Calculations on zinc-blende ZnS (F-43m) with WC yield a calculated energy band gap of 2.23 eV. Experimentally, it has a band gap of 3.7 eV (zincblende, 300 K).
With PBEsol, we obtain for TiHfSSe3 (P3m1, No. 156) a density of states within about 0.2 eV of the Fermi energy of 0.168 states/eV per atom.
Calculations on AlB5N6 (P3m1, No. 156) (at 10 GPa) with r2SCAN yield a calculated energy band gap of 3.86 eV.
Calculations on SrAg2SnGe (Imm2, No. 44) with r2SCAN yield a mean atomic volume of 23.3 Å³ per atom.
With PBEsol+D3(BJ), we obtain for moganite (SiO2) a mean atomic volume of 11.3 Å³ per atom. As measured, SiO2 (C2/c) has a volume of 12.67 Å³/atom (298 K, diffraction).
With optPBE-vdW, we obtain for Ti2Ta2Mo (P-1, No. 2) a density of states within about 0.4 eV of the Fermi energy of 1.308 states/eV per atom.
With HSE06, we obtain for Mg3ZnO4 (Cmmm) a calculated direct band gap of 5.336 eV.
With LDA, we obtain for WO2 (Fm-3m) a density of states within about 0.2 eV of the Fermi energy of 1.425 states/eV per atom and a mean magnitude of the group velocity on the Fermi surface of 2.088 10⁵ m/s.
Calculations on NaGaH4 (Cmcm, No. 63) with GAM (remark: without LO-TO splitting) yield a highest-frequency Γ mode without LO–TO splitting of 1778 1/cm.
With r2SCAN+rVV10, we obtain for Sc2Se3 (Pnma, No. 62) a frequency of the lowest Γ-point optical mode (negative values denote imaginary frequencies) of 60.34 1/cm.
Calculations on FeAsS4 (C2/m, No. 12) with HSE06 (remark: not the ground state) yield a total magnetic moment per atom of 0.17 μB/atom.
With WC, we obtain for MgLu2SiO6 (I4/m) a calculated direct band gap of 3.974 eV.
With SCAN, we obtain for MgIr3 (Imm2, No. 44) a density of states within about 0.2 eV of the Fermi energy of 0.406 states/eV per atom and a mean magnitude of the group velocity on the Fermi surface of 6.031 10⁵ m/s.
Calculations on ScIr2Ga4 (R-3m, No. 166) with r2SCAN yield a phonon-limited in-plane resistivity ρ_ab at 300 K of 17.20 μΩ cm, a phonon-limited resistivity along the c axis at 300 K of 46.05 μΩ cm, an e-ph coupling constant of 0.630 and a 300 K electron mean free path of 5.513 nm.
With r2SCAN, we obtain for YZnGa (P63mc) (at 4 GPa) a length of lattice vector a of 4.327 angstrom, a c-axis lattice parameter of 7.054 angstrom, a crystallographic density D_x of 6.505 g/cc and an average nearest-neighbour interatomic distance of 2.669 angstrom.
Calculations on Al3N2P (Imm2, No. 44) (+0.8% biaxial strain in the (001) plane) with r2SCAN (remark: without LO-TO splitting) yield a highest-frequency Γ mode without LO–TO splitting of 661 1/cm.
With PET-OMat-S+D3(BJ) (machine-learned potential), we obtain for AgCuAl2Se4 (I-42m, No. 121) a frequency of the lowest Γ-point optical mode (negative values denote imaginary frequencies) of 46.76 1/cm, a Tr(κ_L)/3 at 300 K of 1.511 W m-1 K-1, a phonon thermal conductivity perpendicular to the c-axis at 300 K of 1.788 W m-1 K-1, a c-axis κ_lat at 300 K of 0.958 W m-1 K-1 and an orientation-averaged phonon thermal conductivity at 300 K for isotopically pure material of 1.523 W m-1 K-1.
Calculations on Lu4O (Pm-3m, No. 221) with MACE-MPA-0 (machine-learned potential) (remark: without LO-TO splitting) yield a highest-frequency Γ mode without LO–TO splitting of 233 1/cm.
Calculations on CsLi2Bi (Pmmn, No. 59) with PBEsol yield a Debye temperature (elastic) of 148.4 K.
With SCAN, we obtain for Li2MgZnAs2 (P-4m2, No. 115) a mean atomic volume of 18.3 Å³ per atom.
With PBEsol, we obtain for BaSrAuSb (F-43m, No. 216) a frequency of the lowest Γ-point optical mode (negative values denote imaginary frequencies) of 41.53 1/cm and an extraordinary minus ordinary refractive index of 0.000.
Calculations on Zr2Te3SeCl4 (Cm, No. 8) (+4.5% shear strain between [100] and [010]) with r2SCAN yield a total energy per atom referenced to zero strain of 4.666 meV atom⁻¹ and a shearing stress of 1.106 GPa.
Calculations on vacancy-ordered double perovskite Rb2SnCl6 (+2% uniaxial strain along [001], other dimensions held) with r2SCAN yield a total energy per atom referenced to zero strain of 0.753 meV atom⁻¹ and a stress along the uniaxial loading direction (positive for tension) of 0.403 GPa.
With HSE06, we obtain for NbNi2Si2 (P4/mbm, No. 127) a calculated energy band gap of 0.00 eV.